First-principles data

GeHf5N8 (space group Pm) was studied in SevenNet-0 (machine-learned potential), where its cell volume per atom equals 15.3 A^3/atom.
MoWS2Te2 (space group P-6m2) (ε_biax = +1.5% in the (0001) plane) was studied in MACE-MPA-0+D3(BJ) (machine-learned potential), where its cell volume per atom equals 21.3 A^3/atom.
FeB-type TiSi (space group Pnma) (+2.25% biaxial strain in the (001) plane) was studied in PBE, where its cell volume per atom equals 15.5 A^3/atom.
PbCd6HgSe8 (space group Pm) (ε_biax = +0.5% in the (001) plane) was studied in MACE-MPA-0 (machine-learned potential), where its cell volume per atom equals 31.8 A^3/atom.
Within rVV10, Si4C3Ge (space group P3m1) is found to have a cell volume per atom of 13.7 A^3/atom.
Mn2FeCo (space group Pmmm) (+1% biaxial strain in the (001) plane) was studied in SevenNet-l3i5 (machine-learned potential) (remark: doubtful: it relaxed to a cell whose proportions differ from the given one's by over 8%), where its cell volume per atom equals 10.8 A^3/atom.
MgPb2Zn3Se6 (space group P31m) was studied in r2SCAN, where its cell volume per atom equals 28.0 A^3/atom.
Within PET-OMat-S+D3(BJ) (machine-learned potential), ZrSiTe (space group P4/nmm) (ε_biax = +0.5% in the (100) plane) is found to have a cell volume per atom of 20.4 A^3/atom. In experiments on unstrained ZrSiTe (P4/nmm), the volume is 21.66 Å³/atom (295 K, diffraction).
body-centered cubic Ni was studied in r2SCAN, where its cell volume per atom equals 10.6 A^3/atom. In experiments on Ni (Fm-3m), the volume is 10.94 Å³/atom (diffraction).
Ge3Sn (space group P-4m2) was studied in GFN1-xTB (tight binding), where its cell volume per atom equals 26.2 A^3/atom.
PbSi4C5 (space group R3m) was studied in PBE, where its cell volume per atom equals 12.0 A^3/atom.
rhombohedral As was studied in PBE, where its cell volume per atom equals 22.6 A^3/atom. As measured, it has a volume of 21.52 Å³/atom (299 K, diffraction).